Computed values

When diindium pentatelluride [Cmc2₁] is calculated with r²SCAN+rVV10, the electron effective mass is 0.27 m_e. We ran SCAN on Ag1 F3 Mn1 [Pm3̄m] and found that its magnetic moment is 0.98 μB/atom. We ran DFT (LDA) on Hf1 Se6 Ti2 [P3̄1m] (33% unlike-species pairs, P3̄1m ordering) and found that its density of states within about 0.4 eV of the Fermi level is 0.362 states/eV per atom. We ran DFT-PBEsol on Pb3O4 [P42/mbc] (-1% biaxial strain in the (100) plane) and found that its hole mass (harmonic mean over directions) is 1.087 m_e, its energy relative to the unstrained cell is 0.571 meV/atom and its mean in-plane stress, positive in tension is -0.437 GPa. When Br6 Cs2 Pd1 Zn1 [I4/mmm] is calculated with DFT-HSE06, the density is 4.400 g/cm³, the mean distance to the nearest neighbour is 2.700 Å, the lattice constant a is 7.795 Å, the lattice constant c is 11.39 Å and the mean distance from the Zn site to its 2 nearest neighbours is 2.284 Å. When ordered BCl₀.₅Br₂.₅ [Pm] is calculated with PET-MAD-S 1.6+D3(BJ) (machine-learned potential), the bulk modulus is 8 GPa. When Co2 Cu2 Ni1 [P1] is calculated with DFT-PBEsol, the density is 9.378 g/cm³ and the mean distance to the nearest neighbour is 2.439 Å. We ran MACE-MPA-0 (machine-learned potential) on Pu1 Rh2 Si2 [I4/mmm] ((100) in-plane biaxial strain of +2%) (remark: not the ground state) and found that its volume is 17.2 Å³/atom. When dithallium sulfide [P3̄m1] (same cell size and shape as Tl₂Se) is calculated with DFT-r2SCAN, the shear modulus (Hill average) is 6.83 GPa, the Young's modulus (Hill average) is 17.21 GPa, the elastic constant C11 is 28.80 GPa, the elastic constant C12 is 10.49 GPa and the elastic constant C13 is 9.30 GPa. We ran DFT (LDA) on Sc3Ag2In [P4/mmm] (on the lattice of Sc3Zn2In) and found that its calculated band gap is 0.00 eV. When Ag1 Cl6 Rb1 Ru1 [P312] is calculated with PBEsol+SOC, the magnetic moment is 0.22 μB/atom. We ran DFT-PBEsol on As1 O6 Y3 [R3̄] and found that its formation energy is -3.00 eV/atom. When niobium monotelluride [P6₃/mmc] is calculated with DFT-PBEsol, the density is 8.047 g/cm³, the mean distance to the nearest neighbour is 2.765 Å, the lattice constant a is 4.466 Å, the lattice constant c is 5.270 Å and the mean distance from the Nb site to its 8 nearest neighbours is 2.830 Å. We ran HISS on Co1 Fe1 Ge4 Y2 [C2] (+2.25% (001) biaxial strain, out-of-plane dimension fixed) and found that its density of states within about 0.4 eV of the Fermi level is 0.401 states/eV per atom. When C1 Cl3 F1 [Pnma] is calculated with PBEsol0, the calculated smallest direct gap is 7.277 eV. We ran optB88-vdW on an atomically thin sheet of S1 Se1 Ta1 and found that its calculated band gap is 0.00 eV. When Ba2 Nb1 O6 Tl1 [R3̄] (-0.8% axial strain in the [0001] direction) is calculated with DFT-HSE06, the calculated smallest direct gap is 3.988 eV, the energy relative to the unstrained cell is 0.510 meV/atom and the uniaxial stress, positive in tension is -1.389 GPa. When Ni2B [P63/mmc] is calculated with DFT-HSE06 (remark: without LO-TO splitting), the highest zone-center phonon is 660 cm-1. When As4 Bi1 La5 [I4/mmm] (-3% axial strain in the [110] direction) is calculated with DFT-PBEsol, the volume is 29.2 Å³/atom. We ran DFT-PBEsol on Br6 Mn1 Ti1 [R3̄] (remark: doubtful) and found that its hole mass (harmonic mean over directions) is 0.572 m_e. We ran DFT-r2SCAN on Hf1 S3 Se3 Sn2 [R3] (remark: doubtful: it includes the strain energy of another functional's geometry) and found that its formation energy is -0.81 eV/atom. When Au2 Se1 Si1 Te3 Zn1 [P1] is calculated with DFT (LDA) (remark: doubtful: it includes the strain energy of another functional's geometry), the formation energy is -0.02 eV/atom. We ran DFT-HSE06 on Ag2 Al5 Ti1 [I4/mmm] and found that its formation energy is -0.22 eV/atom. When rocksalt tantalum(IV) carbide ((111) in-plane biaxial strain of -1.2%) is calculated with DFT-r2SCAN, the lattice constant a is 4.439 Å, the density is 14.66 g/cm³, the mean distance to the nearest neighbour is 2.219 Å, the shortest distance from Ta to its first shell of neighbours is 2.219 Å, the longest distance from Ta to its first shell of neighbours is 2.219 Å and the strain normal to the (111) plane is 0.820 %. Experiment gives unstrained TaC (Fm-3m) a = 4.453 Å (polycrystal, X-ray diffraction) and a density of 14.48 g/cm³ (theoretical (fully dense)).